rock salt quicklime in Fm-3m, under uniaxial strain of -3% in the [110] direction
functional: r2SCAN meta-GGA
volume: 13.7 Å³/atom
observed: unstrained CaO (Fm-3m): volume = 13.92 Å³/atom (298 K, diffraction)